Zr8Ir5RhCo2 (space group Cm) by DFT (PBEsol) => formation energy per atom -0.72 eV/atom
galena (lead sulphide), +1% biaxial strain in the (110) plane, other dimensions held by DFT (PBEsol) (remark: without LO-TO splitting) => top zone-centre optical mode 63 cm⁻¹ [expt.: unstrained PbS (Fm-3m): highest zone-centre phonon = 65 cm⁻¹ (at 300 K)]